DFT results

Compound  Space group  Case  Functional  Remark  V/N [A^3/atom]  measured
orthorhombic NbPt2Cu  Pmmm  -  PET-OMat-S (machine-learned potential)  -  15  -
HfZrPd2  Pmmm  -  r2SCAN  -  18  -
hexagonal LaCuSi  P6_3/mmc  uniaxial strain ∥ [11-20]: -3%  PET-OMat-S (machine-learned potential)  -  21  unstrained LaCuSi (P63/mmc): volume = 21.41 Å³/atom (diffraction)
cubic Ba2TiSnO6  Fm-3m  under 3 GPa pressure  MS1  -  13  -
orthorhombic AgInS2  Pmn2_1  -  HISS  -  25  AgInS2 (R-3m): volume = 19.76 Å³/atom (diffraction)
tetragonal Sc3VRu4  P4/mmm  -  LDA  -  15  -
monoclinic HfTiMo2Si4  Pm  -  r2SCAN  -  15  -
rhombohedral SnPS3  R-3  -  r2SCAN+rVV10  -  24  SnPS3 (P21/c): volume = 22.66 Å³/atom (diffraction)
orthorhombic MoZr2TiN4  Pmm2  -  PBEsol  -  11  -
hexagonal Mg3ZnO4  P-6m2  under 6 GPa pressure  PET-MAD-S 1.6 (machine-learned potential)  -  11  -
orthorhombic GeSi2  Imma  -  GFN1-xTB (tight binding)  -  23  -
trigonal Sr3Ag2Mg2P4  P-3m1  +2% equibiaxial strain in (10-10)  r2SCAN  -  24  -
tetragonal Ta4MoW5  P4/mmm  -  HISS+SOC  -  16  -
marcasite-type RuSb2  -  -  OFR2  -  21  volume = 21.05 Å³/atom (diffraction)
trigonal AuSnSb  P3m1  under 1.5 GPa pressure  PET-MAD-S 1.6 (machine-learned potential)  doubtful: it relaxed to a cell whose proportions differ from the given one's by over 8%  25  -
trigonal Mn2FeNi9  P-3m1  -  HSE06  -  11  -